Calculated properties

r2SCAN run on double perovskite barium nickel tungstate finished: mean atomic volume = 13.2 Å^3/atom; vs experiment: volume = 13.12 Å³/atom (diffraction)
MACE-MPA-0+D3(BJ) (machine-learned potential) run on monoclinic ordered W₀.₂₅Mo₀.₇₅S₁.₂₅Se₀.₇₅ (Cm, No. 8), +1.6% biaxial strain in the (100) plane finished: mean atomic volume = 19.1 Å^3/atom
MACE-MPA-0 (machine-learned potential) run on monoclinic intermetallic Au₃Ag₂Sn (C2/m, No. 12), -1.2% biaxial strain in the (001) plane finished: mean atomic volume = 19.0 Å^3/atom
PET-OMAD-S (machine-learned potential) run on Ti4CoAlN2 (P-6m2), -3% uniaxial strain along [0001] finished: mean atomic volume = 11.9 Å^3/atom